{"formula": "SrZnO2", "sg": "Pnma", "xc": "the study of doping limits (r²SCAN, against HSE06's band edges)", "n-type doping limit (E_CBM − E_F) [eV]": 0.13, "p-type Fermi-level pinning energy above the valence-band maximum [eV]": 0.34, "doping limit (lesser of n-type and p-type) [eV]": 0.13}
{"formula": "Rb4PrBi(IO3)10", "sg": "C2, #5", "xc": "DFT (r2SCAN)", "modulus of elasticity in shear [GPa]": 17, "Young's modulus [GPa]": 42}
{"formula": "Cu2GeTe2S", "sg": "Imm2", "case": "(010) surface", "xc": "RPBE", "remark": "relaxed again to a volume 9% larger than its try's", "adsorption energy of atomic hydrogen at the GGA-RPBE level [eV]": 0.54, "OOH adsorption energy (RPBE) [eV]": 4.35, "RPBE-calculated ΔE_ads(H) − ΔE_ads(OOH) [eV]": -3.81}
{"formula": "RbTlO", "sg": "C2/m, #12", "xc": "r²SCAN+rVV10", "magnetization M [μB/atom]": 0.00}
{"formula": "Li3LaPt2", "sg": "C2/m", "case": "(311) surface", "xc": "DFT (r2SCAN)", "work function [eV]": 3.31}
{"formula": "ordered Hf0.5Ti1.5N", "sg": "Amm2, #38", "case": "interstitial H atom", "xc": "DFT (r2SCAN)", "E_bind (single H interstitial) [eV]": 0.48, "excess volume of the cell with one added H atom over the pristine cell [Å³]": 0.4, "net cell magnetic moment change ΔM for one added H atom [μB]": 0.00}
{"formula": "Gd2Si2O7", "sg": "P-1, #2", "xc": "DFT (r2SCAN)", "bulk elastic modulus [GPa]": 136}
{"formula": "ordered Cd0.5Zn0.5Te", "sg": "P-4m2, #115", "xc": "r²SCAN+rVV10", "calculated density [g/cm³]": 5.76, "E_compound − E_competing phases [meV atom⁻¹]": 12, "cohesive energy (E_coh) [eV per atom]": 2.52}
{"formula": "TaCo2B2", "sg": "C2/m", "xc": "DFT (r2SCAN)", "ΔE_f [eV per atom]": -0.40}
{"formula": "ordered GaSb0.5P0.5", "sg": "I-42d, #122", "xc": "HSE06+D3", "calculated E_g [eV]": 1.59}
{"formula": "Gd2NiRu3", "sg": "P63/mmc, #194", "xc": "DFT (r2SCAN)", "ΔE_f [eV per atom]": -0.26}
{"formula": "NbFeSb", "sg": "F-43m", "xc": "r²SCANh", "calculated smallest direct gap [eV]": 2.03, "calculated band gap in the presence of spin-orbit coupling [eV]": 1.27, "calculated density [g/cm³]": 8.75, "E_compound − E_competing phases [meV atom⁻¹]": 133, "experiment": "band gap 0.41 eV (room-temperature FTIR reflectance)"}